DFT results

PBE run on platinum monogermanide [P6_3/mmc] finished: atomic volume = 17.6 Å³ per atom [expt.: PtGe (Pnma): volume 16.14 Å³/atom (diffraction)]
SevenNet-l3i5+D3(BJ) (machine-learned potential) run on aluminate sodalite Cd4Al6O12S finished: atomic volume = 15.3 Å³ per atom
LDA run on molybdenum sulfide selenide [C2/m], -2% biaxial strain in the (100) plane finished: atomic volume = 17.8 Å³ per atom
rVV10 run on SnPt2MoS8 [Cm] finished: atomic volume = 20.7 Å³ per atom